Task: estimate the DFT-HSE06 result for orthorhombic PbTlI$_{3}$ (Cmcm).
Answer: theoretical energy gap 2.8 eV
When it is measured, the band gap is 2.25 eV (single crystal).

Task: estimate the DFT-PBE result for tetragonal AgCsF$_{3}$ (I4/mcm) (-3.6% isotropic strain within the (100) plane).
Answer: mean atomic volume 18 A^3/atom
As measured, unstrained AgCsF3 (I4/mcm) has a volume of 17.94 Å³/atom (diffraction).

Task: estimate the RPBE result for orthorhombic ordered W$_{0.5}$Mo$_{0.5}$O$_{3}$ (Cmm2) (initial structure: Cmm2, variant 2) (remark: doubtful: it includes the strain energy of another functional's geometry).
Answer: relative energy E$_{rel}$ with Cmm2 (form 1) taken as zero 0.050 meV atom⁻¹

Task: estimate the PET-OMAD-S (machine-learned potential) result for monoclinic Mo$_{4}$Ti$_{3}$ (C2/m).
Answer: mean atomic volume 15 A^3/atom

Task: estimate the DFT-PBEsol result for CaMg2Sb2 (P-3m1).
Answer: elastic stiffness c33 69.13 GPa, elastic stiffness c44 29.68 GPa, polycrystalline Poisson's ratio ν (Hill average) 0.235, aggregate compressional wave velocity V$_{P}$ 4.475 km s⁻¹, polycrystalline transverse sound velocity 2.633 km s⁻¹ and Debye temperature Θ$_{D}$ from the average sound velocity 286.6 K
As measured, CaMg2Sb2 (P-3m1) has a longitudinal speed of sound of 4.33 km/s (polycrystal) and a transverse speed of sound of 2.716 km/s (polycrystal).

Q: What does PET-OMAD-S (machine-learned potential) give for C15 ScAl2 (Fd-3m) (+1.5% uniaxial strain along [111])?
A: The E(ε) − E(0) is 1.608 meV atom⁻¹ and the uniaxial stress (tension positive) is 1.970 GPa.

Task: estimate the DFT-PBE result for orthorhombic W$_{3}$N$_{8}$ (Cmmm) (+0.5% isotropic strain within the (100) plane).
Answer: longest W bond length in the first coordination shell 2.256 Å and relative change in the (100) interplanar spacing -0.301 %

Task: estimate the DFT-PBEsol result for low quartz (SiO$_{2}$) (under 10 GPa pressure).
Answer: mean atomic volume 11 A^3/atom
In experiments on SiO2 (P3121) at ambient pressure, the volume is 12.58 Å³/atom (diffraction).

Q: What does LAK give for a sheet of B2PN (-0.8% uniaxial strain along a shortest lattice vector)?
A: The ionisation energy is 4.9 eV.

Q: What does SCAN give for monoclinic ordered ScTa$_{0.5}$Nb$_{0.5}$Ru$_{2}$Si$_{2}$ (Pm)?
A: The N(E) within ~0.4 eV of E$_{F}$ is 0.472 states/eV per atom.

Q: What does vdW-DF-cx give for GaAlB2N4 (Amm2) (+1% uniaxial strain along [100])?
A: The mean atomic volume is 8 A^3/atom.

Task: estimate the SevenNet-l3i5+D3(BJ) (machine-learned potential) result for wurtzite ZnS (P63mc) (started as wurtzite).
Answer: formation energy -0.9 eV atom⁻¹
In the lab, ZnS (F-43m) shows a formation enthalpy of -206.1 kJ/mol.

Task: estimate the DFT-PBE result for orthorhombic PdPt$_{3}$Si$_{4}$ (Pmc2$_{1}$) (ε_[100] = -0.5%, uniaxial).
Answer: theoretical energy gap 0.0 eV

Task: estimate the rev-vdW-DF2 result for Ge2ZnO3 (P4mm) (on the lattice of Sn2ZnO3).
Answer: CBM effective mass 0.72 m_e

Q: What does HSE06@PBE give for HgO (P3221)?
A: The theoretical energy gap is 2.2 eV.
As measured, HgO (Pnma) has a band gap of 2.2 eV (at an unstated temperature).

Q: What does rev-vdW-DF2 give for MoReSn2S8 (Pmm2) (+1% uniaxial strain along [001], other dimensions held)?
A: The ⟨d$_{NN}$⟩ is 2.446 Å, the minimum distance from Re to its nearest neighbors is 2.387 Å and the longest Re bond length in the first coordination shell is 2.413 Å.